First-principles data

Sc5AlIn2N8 (space group P2), -0.75% biaxial strain in the (001) plane / DFT-PBE / effective mass of electrons 0.45 m_0
ordered Mg₀.₇₅Hg₀.₂₅O (space group Cm) / HSE06@PBE / calculated min. direct gap 1.932 eV
BiI (space group F-43m) / optB88-vdW / density of states within about 0.2 eV of the Fermi energy 1.210 states/eV per atom / avg. Fermi velocity v_F 3.536 10⁵ m/s
ordered Cd₀.₅Zn₀.₅S (space group Cm), +1% [001] uniaxial strain / DFT-PBEsol / calculated min. direct gap 1.344 eV
NiPS₃ (space group C2/m) / PBE+D3(BJ) / cell volume per atom 17.6 Å^3/atom
ordered In₀.₅Al₁.₅O₃ (space group Pm) / mBJ / calculated E_gap 3.90 eV
ordered Ge₁.₅Si₁.₅N₄ (space group Pm), +1.5% equibiaxial strain in (001), other strain components zero / DFT-r2SCAN / mean nearest-neighbor separation 1.781 Å / minimum first-shell coordination distance d_min of Si 1.739 Å / longest Si bond length in the first coordination shell 1.802 Å
Nb2O5 (space group P2/m) / DFT-PBEsol / cell volume per atom 13.7 Å^3/atom; vs expt.: Nb2O5 (C2/c): volume = 11.91 Å³/atom (diffraction)
ordered W₀.₅Mo₀.₅O₃ (space group I4/mmm) / DFT-PBEsol / calculated min. direct gap 0.238 eV
ZnCuCo4S8 (space group F-43m) / DFT-PBE / formation energy -0.46 eV per atom
Mo₃NbS₈ (space group P-6m2) / PBE+D3(BJ) / formation energy -1.05 eV per atom
Hg2Cd2S3Se (space group P3m1), -1% biaxial strain in the (11-20) plane / B3PW91 / calculated min. direct gap 0.843 eV
Pd₆PtCo₇ (space group P4/mmm), at 4 GPa / DFT-PBEsol / net magnetization 1.10 Bohr magnetons per atom
L10 PtFe (space group P4/mmm) / DFT-PBEsol (remark: not the ground state; doubtful: the run may have ended in a false, metastable or unconverged electronic or spin state) / density 15.54 g cm⁻³ / mean nearest-neighbor separation 2.649 Å / lattice parameter a 2.703 Å / length of lattice vector c 3.668 Å / mean bond length between the Fe site and its 12 nearest neighbours 2.667 Å; vs expt.: a = 2.724, c = 3.72 Å (X-ray diffraction); PtFe (tetraferroplatinum, P4/mmm): density = 15.07 g/cm³
Zn₂SrSb₂ (space group P-3m1), +1.5% [11-20] uniaxial strain / SevenNet-l3i5 (machine-learned potential) / cell volume per atom 28.1 Å^3/atom; vs expt.: unstrained Zn2SrSb2 (P-3m1): volume = 27.06 Å³/atom (diffraction)
SnPt₃Nb₃GeSi₂ (space group Pm) / DFT-PBEsol / formation energy -0.45 eV per atom
MgCdPI (space group P3m1), +0.5% biaxial strain in the (0001) plane / PET-OMAD-S+D3(BJ) (machine-learned potential) / E_strained − E_unstrained 0.489 meV atom⁻¹ / mean in-plane normal stress in the tension-positive convention 0.539 GPa
In₃P₂As (space group Pmm2), +1% biaxial strain parallel to (001) / GFN1-xTB (tight binding) / cell volume per atom 27.2 Å^3/atom
Ruddlesden-Popper TiSr₂O₄, -0.75% biaxial strain parallel to (100) / DFT-r2SCAN / length of lattice vector c 12.49 Å / density 5.064 g cm⁻³ / mean nearest-neighbor separation 2.096 Å / minimum first-shell coordination distance d_min of Ti 1.930 Å / longest Ti bond length in the first coordination shell 1.979 Å / lattice strain Δd/d_0 of the (100) planes 0.446 %; vs expt.: unstrained TiSr2O4 (I4/mmm): density = 4.7 g/cm³; unstrained TiSr2O4 (K2NiF4 type, I4/mmm): a = 3.88, c = 12.6 Å (X-ray diffraction)
Ni₄WNb₃Si₄ (space group Pm) / DFT-PBEsol / density of states within about 0.4 eV of the Fermi energy 0.567 states/eV per atom
ReTe₂, two-dimensional (2D) nanosheet / DFT-PBEsol / mean nearest-neighbor separation 2.676 Å / vertical distance between the top and bottom atoms 3.288 Å / lattice parameter a 3.657 Å / mean bond length between the Re site and its 6 nearest neighbours 2.676 Å
ZnSnP2 (space group P-4m2) / DFT-HSE06 / calculated E_gap 1.16 eV; vs expt.: ZnSnP2 (chalcopyrite, I-42d): band gap = 1.66 eV (at Γ)
wurtzite Si₀.₅Ge₀.₅ (space group P6₃mc) / LDA (VWN) (remark: doubtful: it includes the strain energy of another functional's geometry) / total-energy difference E − E_I-4m2 -215.9 meV atom⁻¹
ZrNiAl-type AlPdY / r2SCAN+rVV10 (remark: doubtful: it includes the strain energy of another functional's geometry) / formation energy -0.91 eV per atom